{"compound": "Cl3 Hf1 N3 Ti2", "space_group": "Pmmn", "method": "r²SCAN+rVV10", "shear modulus μ [GPa]": 35, "Young's modulus E [GPa]": 85}
{"compound": "Hf3Ta3Rh8B6", "space_group": "Pm-3m", "system": "no spin", "method": "DFT (r2SCAN)", "volume [A^3/atom]": 15}
{"compound": "Br1 Ca2 N1", "space_group": "R-3m", "method": "hybrid DFT (HSE06)", "formation enthalpy [eV atom⁻¹]": -1.5}
{"compound": "Cr2 F6 Na1", "space_group": "P21", "method": "r²SCAN+U", "computed minimum direct band gap [eV]": 0.99}
{"compound": "C1 Eu2 O5", "space_group": "Cmcm", "method": "DFT (r2SCAN)", "mass density [g/cm³]": 6.38, "E_coh per atom [eV atom⁻¹]": 5.91}
{"compound": "delafossite CuAlO2", "space_group": "R-3m", "method": "r²SCAN+U", "computed minimum direct band gap [eV]": 2.86}
{"compound": "B3 Ca2 H13", "space_group": "P1", "method": "DFT (r2SCAN)", "formation enthalpy [eV atom⁻¹]": -0.4}
{"compound": "Fe2Ni3Pt3", "space_group": "R-3m", "method": "DFT (r2SCAN)", "maximum local magnetic moment [μ_B]": 3.40, "saturation magnetization [T]": 1.13, "absolute value of the spin polarization at E_F [%]": 49, "energy gain of the FM state over the most stable alternative spin configuration [meV per magnetic atom]": 32}
{"compound": "Cl6 O2 S2", "space_group": "P-1", "method": "r²SCAN+rVV10", "computed band gap E_g [eV]": 3.1}
{"compound": "F4 O1 P2 S1", "space_group": "P21/m", "method": "r²SCAN+rVV10", "mass density [g/cm³]": 2.34, "energy relative to competing phases [meV/atom]": 86, "E_coh per atom [eV atom⁻¹]": 4.13}
{"compound": "K2CoFeO4", "space_group": "I-4", "method": "DFT (r2SCAN)", "maximum local magnetic moment [μ_B]": 3.43, "saturation magnetization [T]": 0.10, "energy gain of the FM state over the most stable alternative spin configuration [meV per magnetic atom]": -444}
{"compound": "CsCl-type FeCo", "system": "transition: Curie", "method": "PBE linear response, mean field", "mean-field T_C from linear-response exchange parameters [K]": 2435}
{"compound": "F6 Fe1 Ga1", "space_group": "R-3", "method": "r²SCAN+U", "mass density [g/cm³]": 4.12, "energy relative to competing phases [meV/atom]": 7}
{"compound": "CsKMn2N4", "space_group": "F-43m", "method": "DFT (r2SCAN)", "formation enthalpy [eV atom⁻¹]": -0.3}
{"compound": "Hf3 O7 Yb1", "space_group": "Cmcm", "method": "r²SCANh", "computed band gap E_g [eV]": 0.7}
{"compound": "Co1 Mn1 O5 Sr2", "space_group": "Ima2", "method": "DFT (r2SCAN)", "computed minimum direct band gap [eV]": 0.53}
{"compound": "Mo3 Se4", "space_group": "P63/m", "method": "DFT (r2SCAN)", "volume [A^3/atom]": 21, "lab value": "Mo3 Se4 (R-3): volume = 21.06 Å³/atom (diffraction)"}
{"compound": "LiAl(SO4)2", "space_group": "P-4", "method": "DFT (r2SCAN)", "formation enthalpy [eV atom⁻¹]": -2.0}
{"compound": "Ni1 O2 Rb1", "space_group": "C2/m", "method": "DFT (r2SCAN)", "mass density [g/cm³]": 5.72, "energy relative to competing phases [meV/atom]": 200, "E_coh per atom [eV atom⁻¹]": 3.89}
{"compound": "Li2CoCrO4", "space_group": "R-3m", "method": "r²SCAN+U", "formation enthalpy [eV atom⁻¹]": -2.0}
{"compound": "Ni4CrCl10", "space_group": "C2/m", "method": "r²SCAN+U+rVV10", "maximum local magnetic moment [μ_B]": 3.41, "saturation magnetization [T]": 0.15, "energy gain of the FM state over the most stable alternative spin configuration [meV per magnetic atom]": -19}
{"compound": "TlInS2", "space_group": "I4/mcm", "method": "DFT-PBEsol", "mass density [g/cm³]": 6.42}
{"compound": "Mn2 O3", "space_group": "Ibca", "system": "double counting: following, kelvin: 600", "method": "PBEsol+DMFT at 600 K, paramagnetic", "PM-phase electronic gap within DMFT [eV]": 1.1, "max. long-lived local moment m_z (DMFT, PM phase) [μ_B]": 3.9, "largest DMFT instantaneous on-site magnetic moment (z component) [μ_B]": 4.00, "lab value": "Mn2 O3 (ζ, perovskite, P-1): band gap = 0.45 eV (direct)"}
{"compound": "LiCdSb", "space_group": "F-43m", "method": "r²SCAN+rVV10", "computed band gap E_g [eV]": 0.5}